Computed values

beta-cobalt monoaluminide | GGA-PBEsol | B0 194 GPa; vs experiment: bulk modulus 162 GPa
TaNbO4 (Cmmm), at 9 GPa | GGA-PBEsol | volume 11.3 Å3/atom
anti-CdCl2-type cesium monoxide, -0.75% biaxial strain in the (0001) plane | revPBE+D3(BJ) (remark: without LO-TO splitting) | top zone-centre optical mode 294 cm^-1
SrCaO2 (P-6m2) | PBE0@PBE | theoretical direct gap Eg,dir 5.723 eV